First-principles data

Compound	Symmetry	Case	observed	Method	Result
Zn$_2$HgTe$_3$	P1, #1	ε_[001] = -1.2%, uniaxial	-	DFT-HSE06	calculated smallest direct gap 0.772 eV; energy relative to the unstrained cell 0.758 meV/atom; uniaxial stress, positive in tension -0.711 GPa
zinc blende MnTe	-	+1.5% (111) biaxial strain	unstrained MnTe (P63/mmc): volume 26.62 Å³/atom (diffraction)	DFT-r2SCAN	volume 33.0 Å³ per atom